Calculated properties

r²SCAN gives In2Al3P5 (R3m) (+1.5% biaxial strain in the (10-10) plane) a hole effective mass mh* harmonically averaged over directions of 0.335 m_0, a strain energy per atom of 4.936 meV/atom and a mean in-plane normal stress in the tension-positive convention of 2.324 GPa.
MGGAC predicts that Ti2VSi3C6 (P3m1) has a reflectance R at λ = 589 nm of 31.89 %, a n(589 nm) of 3.494, an Im(ñ) at 589 nm of 0.568, a n(193 nm) of 1.769 and an Im(ñ) at 193 nm of 1.771.
r²SCAN gives LaGa2 (P6/mmm) (+1% uniaxial strain along [1-100]) a lattice parameter along the a axis of 4.325 Å, a cell length c of 4.483 Å, a mass density of 6.403 g/cm^3, a mean distance to the closest neighbouring atom of 2.771 Å, a smallest first-neighbour distance of gallium of 2.485 Å and a longest Ga bond length in the first coordination shell of 2.498 Å. As measured, unstrained LaGa2 (P6/mmm) has a = 4.313, c = 4.415 Å (diffraction).
DFT-LDA predicts that Sn3HfTeS7 (Pm) has a density of electronic states g(E) within roughly 0.4 eV on either side of the Fermi level of 0.127 states/eV per atom.
GGA-PBEsol predicts that Fe2TaB (Cmcm) has a magnetic moment of 0.59 μB/atom.
DFT-LDA predicts that In3AuP2Te2 (P-4m2) has a theoretical electronic band gap of 0.00 eV.
GGA-PBEsol gives dicalcium germanide (Fm-3m) a mean atomic volume of 30.0 A^3/atom. Experimentally, Ca2Ge (P63mc) has a volume of 31.39 Å³/atom (diffraction).
GGA-PBEsol gives NiPdFe (Amm2) a magnetic moment of 1.27 μB/atom.
HSE gives Ga2SbAs (Ima2) (remark: doubtful: it includes the strain energy of another functional's geometry) an energy difference ΔE with respect to the Cmmm ordered configuration of 16.46 meV/atom.
BEEF-vdW predicts that Be4Mg2SeTe5 (Cm) has a theoretical minimum direct band gap of 2.386 eV.
r²SCAN gives plutonium monoantimonide (Fm-3m) a formation energy from the elements of -1.05 eV/atom. Experimentally, it has a formation enthalpy of -150 kJ/mol (298 K).
GGA-PBEsol gives NbVO4 (P21/m) (+4.5% [001]/[100] shear strain) a magnetic moment of 0.33 μB/atom.